Crystal & Space group & System & Theory & Remark & Maximum local spin moment [Bohr magnetons] & measured \\
\hline
TiVO3 & R3c & on the lattice of CrVO3 & HSE & - & 1.307 & - \\
ZrCrMn & Amm2, orthorhombic & - & GGA-PBE & - & 1.120 & - \\
La3MnNi2Si7 & Amm2 & - & GGA-PBE & - & 2.390 & - \\
MoTi2TaCN3 & No. 156 & cell parameters taken from TaMoW2CN3 & HSE03 & - & 0.481 & - \\
NiHI & P63/mmc & on the lattice of VHI & r²SCAN & - & 0.988 & - \\
V$_{13}$MnCo$_{12}$ & R$\bar{3}$m, rhombohedral & - & GGA-PBE & - & 0.000 & - \\
ScMn2SbO6 & R3 & - & GGA-PBE & not the ground state & 4.446 & ordered moment 4.62 μB (for Mn, 4 K, neutron powder diffraction) \\
CuCrO$_{2}$ & C2/m, monoclinic & -1% (001) biaxial strain & mBJ & - & 2.708 & unstrained CuCrO2 (R-3m): ordered moment 2.8 μB (single crystal, for Cr, 5 K, neutron diffraction) \\